Li4Ca3Si2N6 (C2/c) / an estimate of Ce³⁺'s light (r2SCAN+U ΔSCF and a learned potential's force constants, scaled to measurement) / predicted energy of the 5d–4f luminescence of Ce³⁺ 1.34 eV
TlW2O6F (C2, #5) / r2SCAN+rVV10 / total magnetic moment per atom 0.00 μB/atom
AcNi5 (P6/mmm) / r²SCAN / V/N 14.6 A^3/atom
ZnSiP2 (P-4m2, #115) / HSE06 / computed bandgap energy 1.46 eV; vs observed: ZnSiP2 (chalcopyrite, I-42d): band gap = 2.1 eV (earlier experiments on single crystals)
Tm2MgCS2 (P-3m1, #164) / r2SCAN+rVV10 / crystal density 6.89 g/cc
SrY2Si3O10 (P-1, #2) / HSE06 / computed bandgap energy 6.82 eV
Li4MgGa2SnO8 (P43, #78), (100) face / r²SCAN / γ_surf 0.90 J m⁻²
BaSrCaH2S2 (I4mm, #107) / r²SCAN / crystal density 3.37 g/cc / energy relative to competing phases 71 meV per atom / cohesive energy 3.97 eV atom⁻¹